Compound, Symmetry, Case, Method, Mean atomic volume [Å³/atom], measured
PdCuZn, No. 107, -, PET-OMAD-S (machine-learned potential), 13, -
hexagonal diamond (carbon), -, -, r2SCAN-L, 6, volume 5.56 Å³/atom (diffraction)
barium orthosilicate (Ba₂SiO₄), No. 70, -, rigid-ion Morse (force field), 18, Ba2SiO4 (Pnma): volume 15.84 Å³/atom (diffraction)
half-Heusler ZrPdSn, -, -1% biaxial strain parallel to (111), HSE06, 21, unstrained ZrPdSn (F-43m): volume 21.05 Å³/atom (diffraction)
Al₂PSb, No. 26, +0.5% biaxial strain parallel to (001), PBEsol, 25, -
Ba2SrZnS4, P2/m, -, MACE-MPA-0 (machine-learned potential), 28, -
Ga₂SnS, No. 122, -, HSE06, 25, -
γ-TiAl, P4/mmm, -, EAM (force field), 17, -